Calculated properties

crystal; space group; method; V/N [Å^3/atom]; experiment
PtBr3; C2/c; DFT-PBEsol; 26.6; PtBr3 (R-3): volume 27.06 Å³/atom (diffraction)